Simulation summary

compound	space group	observed	method	remark	volume [Å³ per atom]
BiSb3S2Te4	Pm, no. 6	-	rev-vdW-DF2	-	30.5
Pb4Sb2O	I4mm, no. 107	-	SevenNet-0 (machine-learned potential)	doubtful: it relaxed to a cell whose proportions differ from the given one's by over 8%	29.4
SrNiCu2	R3m	-	AM05	-	18.6
Ba3Sr3Ir3AlGa2	Cm	-	r²SCAN	-	35.1
YScPt2	Fm-3m, no. 225	-	GGA-PBEsol	-	19.0
Mn8CN	Fm-3m, no. 225	-	MACE-MPA-0 (machine-learned potential)	-	10.6
HfCdGa2	C2/m, no. 12	-	GGA-PBEsol	-	17.6
Ba3Mg2As4	C2/m	-	r²SCAN	-	29.7
YSi2	Fddd	YSi2 (P6/mmm): volume = 17.71 Å³/atom (diffraction)	GGA-PBEsol	-	18.7
Pd5Ni4	Immm	-	r²SCAN	-	13.3
SrAuBi	F-43m	SrAuBi (P63/mmc): volume = 28.80 Å³/atom (diffraction)	PET-OMat-S (machine-learned potential)	-	31.0
Fe5CoPdPt3	Pmm2, no. 25	-	GGA-PBEsol	-	12.9
RbKMg2Sb2	P4mm, no. 99	-	WC	-	32.7
BeHgS2	Pmn21	-	PET-MAD-S 1.6 (machine-learned potential)	-	19.2
SrLaIr2Ge4	Amm2, no. 38	-	r²SCAN	-	21.1
TaV4Pd	Cmmm	-	optPBE-vdW	-	14.6
Rb3K2CuP2	R-3m, no. 166	-	GGA-PBEsol	-	30.0
Ti10TaNbSb4	I-42m, no. 121	-	PET-MAD-S 1.6 (machine-learned potential)	-	17.7
CdAl4P4S	Cm	-	PET-OMAD-S (machine-learned potential)	-	21.1
CoCu3Al4	P4/mmm	-	MACE-MPA-0 (machine-learned potential)	-	12.7
NdRh2P2	P4/nmm, no. 129	-	PET-OMat-S (machine-learned potential)	-	16.7
Li2BeGe	Imm2	-	GGA-PBEsol	-	12.3
SrSn2Te3	Immm, no. 71	-	GGA-PBEsol	-	33.1
Cd3Zn2Te5	Cm, no. 8	-	PET-OMAD-S (machine-learned potential)	-	31.6